Computed values

Ca3N2 (space group P-3m1), +1.2% biaxial strain in the (10-10) plane by GW (G0W0@r2SCAN) -> calculated smallest direct gap 2.851 eV [expt.: unstrained Ca3N2 (α, anti-bixbyite, Ia-3): band gap = 1.55 eV]
rhombohedral carbon dioxide (space group R-3c), at 1 GPa by HSE06+D3(BJ) -> calculated smallest direct gap 8.643 eV
monoclinic In2TiF6 (space group C2/m) by hybrid DFT (HSE06) -> calculated smallest direct gap 2.334 eV
orthorhombic RbBa2TaO5 (space group Immm) by DFT (PBEsol) -> calculated smallest direct gap 3.411 eV
tetragonal ordered ZnSe0.5Te0.5 (space group P-4m2), +1.5% uniaxial strain parallel to [001] by HSE03 -> calculated smallest direct gap 1.724 eV [expt.: unstrained ZnSe0.5Te0.5 (alloy, F-43m): band gap = 2.3 eV]
trigonal NaSnAs (space group P3m1) by hybrid DFT (HSE06) -> calculated smallest direct gap 1.244 eV, hole mass (harmonic mean over directions) 0.397 m_e, shear modulus (Hill average) 15.87 GPa, Young's modulus (Hill average) 40.31 GPa, elastic constant C11 74.56 GPa, elastic constant C12 20.23 GPa [expt.: NaSnAs (P63mc): smallest direct gap = 0.76 eV (powder, diffuse reflectance)]
orthorhombic BSeCl (space group Amm2), +1% uniaxial strain parallel to [010] by rVV10 -> calculated smallest direct gap 1.809 eV
rhombohedral ZnBi2ZrO6 (space group R3) by revPBE0 -> calculated smallest direct gap 5.124 eV
GaInN2 (space group Pmn21) by hybrid DFT (HSE06) -> calculated smallest direct gap 1.400 eV [expt.: In0.5Ga0.5N (alloy, wurtzite, P63mc): band gap = 1.75 eV (film, 295 K, optical absorption)]
hexagonal SrCaNCl (space group P6_3mc) by evGW0@r2SCAN -> calculated smallest direct gap 3.854 eV
Co4P4SeS3 (space group R3), -1.2% biaxial strain in the (10-10) plane by DFT (r2SCAN) -> calculated smallest direct gap 1.627 eV
Al5N2P2As (space group Imm2), on the lattice of Ga5N2P2As by DFT-LDA -> calculated smallest direct gap 1.287 eV
cubic MgS2 (space group Pa-3), under biaxial strain of +1% in the (001) plane by PBEsol+D3(BJ) -> calculated smallest direct gap 2.543 eV
trigonal SrSnSO6 (space group P312) by PBE0-1/3 -> calculated smallest direct gap 6.655 eV, shear modulus (Hill average) 58.05 GPa, Young's modulus (Hill average) 150.4 GPa, elastic constant C11 287.1 GPa, elastic constant C12 140.7 GPa, elastic constant C13 55.01 GPa
trigonal Cd2HgZnTe4 (space group P3m1), [0001]–[11-20] shear strain: +6.75% by HISS -> calculated smallest direct gap 1.279 eV, energy relative to the unstrained cell 7.115 meV/atom, shear stress 1.014 GPa
orthorhombic ZrSSe (space group Pmn2_1) by vdW-DF3-opt2 -> calculated smallest direct gap 0.623 eV
rhombohedral ordered Mg0.4Cd0.6S (space group R3m) by MN15 -> calculated smallest direct gap 4.025 eV
Bi3S3O2 (space group I4/mmm), +1.5% uniaxial strain along [100] by r2SCAN+D3(BJ)-ATM -> calculated smallest direct gap 0.440 eV
trigonal ScIn2N3 (space group P-3m1) by GW (G0W0@HSE06) -> calculated smallest direct gap 2.258 eV
orthorhombic barium metavanadate (space group Pbam), with the lattice vectors of BaNb2O6 by hybrid DFT (HSE06) -> calculated smallest direct gap 3.073 eV
KRb3Sr4Bi4 (space group I4mm), +1.2% biaxial strain in the (001) plane by DFT (PBEsol) -> calculated smallest direct gap 0.698 eV
Rb3YI6 (space group R-3) by DFT (r2SCAN) -> calculated smallest direct gap 3.967 eV
trigonal ScCu3Al2O6 (space group P-3m1) by AK13 -> calculated smallest direct gap 2.496 eV
CuBiS2 (space group Pnma) by HISS -> calculated smallest direct gap 1.775 eV [expt.: band gap = 1.65 eV]
scheelite strontium tungstate, +0.75% uniaxial strain parallel to [110] by optB86b-vdW -> calculated smallest direct gap 4.496 eV
rhombohedral ordered Hg0.25Zn0.75S (space group R3m) by TASK -> calculated smallest direct gap 2.025 eV
orthorhombic MgSc2O4 (space group Imma) by DD-RSH-CAM -> calculated smallest direct gap 8.042 eV
monoclinic In2Ga2AsP2Sb (space group P2) by hybrid DFT (HSE06) -> calculated smallest direct gap 0.612 eV
orthorhombic GeSi2 (space group Imma), -3% (001) biaxial strain, out-of-plane dimension fixed by HSEsol -> calculated smallest direct gap 1.432 eV
inverse perovskite Sr3NSb, under biaxial strain of -2% in the (001) plane by HSE12s -> calculated smallest direct gap 0.807 eV [expt.: unstrained Sr3NSb (Pm-3m): band gap = 1.15 eV (powder, diffuse reflectance)]
monoclinic SrHfV2O8 (space group C2/m), -0.75% uniaxial strain parallel to [001] by hybrid DFT (HSE06) -> calculated smallest direct gap 4.720 eV
cubic LiNbIrTl (space group F-43m) by DFT (r2SCAN) -> calculated smallest direct gap 1.243 eV